Calculated properties

crystal  space group  case  theory  result
CaLa2Bi2HfO4  Amm2  pH: 7  a Pourbaix diagram (r2SCAN, with tabulated energies of ions and oxides)  Gibbs free energy relative to the stable Pourbaix phases at 1.23 V and pH 7 1.78 eV/atom; fraction of non-O, non-H atoms dissolved or released as gas at pH 7 and 1.23 V 50 %; V(O-containing solid products)/V(parent) at pH 7, E = 1.23 V 0.6
Sn23O44  P2/m  gap: G0W0, wavelength: 589, thickness: 500  r2SCAN with independent particles and G0W0's gap, at 589 nm  refractive index n at 589 nm (below the direct band gap) 1.95; Δn at 589 nm (for hν < direct Eg) 0.134
Cu5Ga2Al3O10  R-3m  -  r2SCAN meta-GGA  theoretical density 5.63 g/cc; decomposition energy (negative if stable) 9 meV/atom; cohesive energy Ec 5.18 eV/atom
Ru2ZnAs2  P-4c2  (001) surface  r2SCAN meta-GGA  surface energy σ 1.19 J/m^2
CrRh3O6  R3  -  r2SCAN meta-GGA  K0 247 GPa
Sc5Tl2O2(211) surface  P4/mmm  -  r2SCAN meta-GGA  surface energy σ 1.14 J/m^2
GeV3O9  Cc  -  r2SCAN+U  K0 51 GPa
Ta9VO25  I-4  -  a calculation of effective masses (r2SCAN on HSE06's structure, without spin-orbit coupling)  splitting between the top two valence bands at the VBM 0.14 eV
Tl4CaO3  R-3m  -  r2SCAN meta-GGA  theoretical density 8.86 g/cc; decomposition energy (negative if stable) 2 meV/atom; cohesive energy Ec 3.68 eV/atom
MgGa2SiAs4  P222_1  -  r2SCAN+rVV10  average volume per atom 22.9 Å^3/atom
BiThNSe2  P4/nmm  temperature: 300  derived from AMSET without the carriers' screening of phonons (r2SCAN's bands fitted to HSE06's, with spin-orbit coupling), and from the phonons' Boltzmann equation (r2SCAN+rVV10)  dimensionless figure of merit at 600 K, optimized over hole concentration, with the phonon thermal conductivity scaled from 300 K 0.39
Nd2Ge3Te5Se5  Pmn21  -  vdW-DF3-opt2  ΔHf -0.70 eV/atom